PET-OMat-S (machine-learned potential) run on ordered Sr0.5Ca0.5N2 (space group C2, monoclinic), Lu dopant on a Sr site (Lu_Sr), 1 of 4 replaced finished: energy of substitution = -0.38 eV
DFT (PBEsol) run on NbV4Fe5 (space group P4/mmm) finished: lattice parameter a = 2.803 Å, c-axis lattice parameter = 15.06 Å, density = 8.083 g/cm3, average distance from each atom to its closest neighbor = 2.437 Å, shortest interatomic distance = 2.342 Å
PET-OMAD-S (machine-learned potential) run on PdCu4 (space group I4/m, tetragonal) finished: cell volume per atom = 12.0 Å³/atom; vs experiment: PdCu4 (P42/m): volume 12.44 Å³/atom (diffraction)
DFT (r2SCAN) run on ScTaO4 (space group P2/m, monoclinic) finished: calculated lowest direct bandgap = 3.985 eV
hybrid DFT (HSE06) run on La8PtAu2 (space group C2/m, monoclinic), (110) surface plane, 5.0 Å slab (remark: doubtful: it includes the strain energy of another functional's geometry) finished: γ_surf = 0.69 J m⁻²
SG4 run on CaMgPd, film, in (100) orientation,, thickness t ≈ 14 Å finished: work function Φ = 3.71 eV
DFT (PBEsol) run on Mg2MoInO6 (space group R3, rhombohedral) finished: largest atomic spin magnetic moment = 0.548 μ_B
PET-OMAD-S (machine-learned potential) run on In3SbSe2 (space group I4/mmm, tetragonal), neutral Sb vacancy (V_Sb), supercell size: 30 atoms, reference: pure elements finished: formation energy = 0.92 eV
DFT (r2SCAN) run on hexagonal CdSe, Be dopant on a Cd site (Be_Cd), x_Be = 5.56% finished: calculated largest eigenvalue gap in the neighborhood of the Fermi level = 1.182 eV, calculated gap between the highest occupied and lowest unoccupied levels = 1.182 eV; vs experiment: undoped CdSe (wurtzite, P63mc): band gap 1.75 eV (300 K)
DFT (PBEsol) run on In8Al, (100) film, about 10 Å thick finished: work function Φ = 3.85 eV
r2SCAN+SOC run on Y5Ir2 (space group P-1), Pd substituting for Ir, 1 in 8 (remark: doubtful: it includes the strain energy of another functional's geometry) finished: energy of substitution = 0.49 eV
DFT (PBEsol) run on PtNi3GeSi3 (space group R3, rhombohedral), neutral Si vacancy (V_Si), supercell size: 32 atoms, reference: pure elements finished: formation energy = -0.71 eV
DFT (LDA) run on LaPt2Au2 (space group Immm, orthorhombic) finished: DOS near EF (about ±0.4 eV) = 0.379 states/eV per atom
DFT (r2SCAN) run on ZrVN2 (space group P3m1, trigonal) finished: lattice parameter a = 3.128 Å, c-axis lattice parameter = 14.71 Å
hybrid DFT (HSE06) run on MgMoO4 (space group Cmcm, orthorhombic), neutral Mo vacancy (V_Mo), simulation box of 36 atoms finished: average outward displacement of the defect's nearest neighbors = -0.431 Å, displacement d_max of the most displaced host atom = 1.684 Å
MS-PBEl run on BaCu4As2 (space group R-3m, rhombohedral), (10-10) surface plane, 6.0 Å slab finished: work function Φ = 3.13 eV